Simulation summary

WMoNi2 in P4/mmm; DFT (PBEsol) (remark: without LO-TO splitting); maximum zone-center phonon frequency (no LO-TO splitting): 236 cm⁻¹
Fe2Co3Cu3 in P-4m2, No. 115; PET-OMat-S (machine-learned potential) (remark: without LO-TO splitting); maximum zone-center phonon frequency (no LO-TO splitting): 270 cm⁻¹
ordered CdSnS0.5Te1.25Se0.25 in P2/m, No. 10; PET-OMat-S (machine-learned potential) (remark: without LO-TO splitting); maximum zone-center phonon frequency (no LO-TO splitting): 167 cm⁻¹
MgTiO3 in Cmcm, No. 63; DFT (PBEsol) (remark: without LO-TO splitting); maximum zone-center phonon frequency (no LO-TO splitting): 702 cm⁻¹; vs experiment: MgTiO3 (R-3): highest zone-centre phonon 714 cm⁻¹ (powder, 293 K, Raman spectroscopy)
Zr2WTi2C5 in R3m, No. 160; PET-OMat-S (machine-learned potential) (remark: without LO-TO splitting); maximum zone-center phonon frequency (no LO-TO splitting): 683 cm⁻¹
BaMg3O4 in Cmmm, No. 65; MACE-MPA-0 (machine-learned potential) (remark: without LO-TO splitting); maximum zone-center phonon frequency (no LO-TO splitting): 560 cm⁻¹
LuCo in R-3m, No. 166; PET-OMat-S (machine-learned potential) (remark: without LO-TO splitting); maximum zone-center phonon frequency (no LO-TO splitting): 176 cm⁻¹
ordered W0.5Mo0.5S1.5Se0.5, free-standing 2D crystal; DFT (r2SCAN) (remark: without LO-TO splitting); maximum zone-center phonon frequency (no LO-TO splitting): 443 cm⁻¹
Ge2H7N3O2 in P-1; SevenNet-l3i5+D3(BJ) (machine-learned potential) (remark: without LO-TO splitting); maximum zone-center phonon frequency (no LO-TO splitting): 3176 cm⁻¹
IrInF6 in R-3m, No. 166; DFT (PBEsol) (remark: without LO-TO splitting); maximum zone-center phonon frequency (no LO-TO splitting): 514 cm⁻¹
Cs2HI in P4/mbm, No. 127; PET-OMAD-S+D3(BJ) (machine-learned potential) (remark: without LO-TO splitting); maximum zone-center phonon frequency (no LO-TO splitting): 654 cm⁻¹
Co2Pt3Ni2 in I4mm; DFT (PBEsol) (remark: without LO-TO splitting); maximum zone-center phonon frequency (no LO-TO splitting): 263 cm⁻¹
ScMnPt2 in P4/mmm, No. 123; DFT (PBEsol) (remark: without LO-TO splitting); maximum zone-center phonon frequency (no LO-TO splitting): 266 cm⁻¹
InGaAl2Sb4 in P222; DFT (PBEsol) (remark: without LO-TO splitting); maximum zone-center phonon frequency (no LO-TO splitting): 273 cm⁻¹
Nd2Ni4AlSi3 in P-4m2, No. 115; PET-OMat-S (machine-learned potential) (remark: without LO-TO splitting); maximum zone-center phonon frequency (no LO-TO splitting): 323 cm⁻¹
FeCo3 in I4/mmm, No. 139; DFT (PBEsol) (remark: without LO-TO splitting); maximum zone-center phonon frequency (no LO-TO splitting): 310 cm⁻¹
Mo4RhPt2Ni in Amm2, No. 38; MACE-MPA-0 (machine-learned potential) (remark: without LO-TO splitting); maximum zone-center phonon frequency (no LO-TO splitting): 176 cm⁻¹
ordered CdS0.75Te0.25 in C2/c, No. 15; PET-OMat-S (machine-learned potential) (remark: without LO-TO splitting); maximum zone-center phonon frequency (no LO-TO splitting): 240 cm⁻¹
ordered Mg0.25Cd0.5Zn0.25Te in P-42m, No. 111; DFT (r2SCAN) (remark: without LO-TO splitting); maximum zone-center phonon frequency (no LO-TO splitting): 255 cm⁻¹
In2ScPd3 in P4/mmm, No. 123; PET-OMat-S (machine-learned potential) (remark: without LO-TO splitting); maximum zone-center phonon frequency (no LO-TO splitting): 231 cm⁻¹
ordered Cs0.5Rb0.5Br0.5I0.5 in P4/mmm, No. 123, -3% uniaxial strain along [100], other dimensions held; PET-OMAD-S (machine-learned potential) (remark: without LO-TO splitting); maximum zone-center phonon frequency (no LO-TO splitting): 93 cm⁻¹
Ti4MnMoNi2 in P4/mmm, No. 123; DFT (PBEsol) (remark: without LO-TO splitting); maximum zone-center phonon frequency (no LO-TO splitting): 329 cm⁻¹
RuCuPtAl in F-43m; PET-OMat-S (machine-learned potential) (remark: without LO-TO splitting); maximum zone-center phonon frequency (no LO-TO splitting): 238 cm⁻¹
C5H5ClIAs in P21/m, No. 11, at 3 GPa; rVV10 (remark: doubtful: the cell isn't fully relaxed; without LO-TO splitting); maximum zone-center phonon frequency (no LO-TO splitting): 3128 cm⁻¹
Sr4Al5Cd in Amm2, No. 38; DFT (PBEsol) (remark: without LO-TO splitting); maximum zone-center phonon frequency (no LO-TO splitting): 307 cm⁻¹
BaMg2Si2O7 in C2/c, No. 15, +4.5% biaxial strain in the (001) plane; rigid-ion Morse (force field) (remark: without LO-TO splitting); maximum zone-center phonon frequency (no LO-TO splitting): 936 cm⁻¹
CsFeF6 in R-3, No. 148; DFT (PBEsol) (remark: without LO-TO splitting); maximum zone-center phonon frequency (no LO-TO splitting): 670 cm⁻¹
KLiCdS2 in C2/m, No. 12; DFT (PBEsol) (remark: without LO-TO splitting); maximum zone-center phonon frequency (no LO-TO splitting): 395 cm⁻¹
TiVSi in P4/nmm; DFT (PBEsol) (remark: without LO-TO splitting); maximum zone-center phonon frequency (no LO-TO splitting): 413 cm⁻¹
HfMoNb in P3m1, No. 156; PET-OMAD-S (machine-learned potential) (remark: without LO-TO splitting); maximum zone-center phonon frequency (no LO-TO splitting): 190 cm⁻¹
CoPtNiSi3 in Pmm2; PET-OMat-S (machine-learned potential) (remark: doubtful: it relaxed to a cell whose proportions differ from the given one's by over 8%; without LO-TO splitting); maximum zone-center phonon frequency (no LO-TO splitting): 407 cm⁻¹
Ti2HfMoC4 in C2/m, No. 12; PET-OMat-S (machine-learned potential) (remark: without LO-TO splitting); maximum zone-center phonon frequency (no LO-TO splitting): 709 cm⁻¹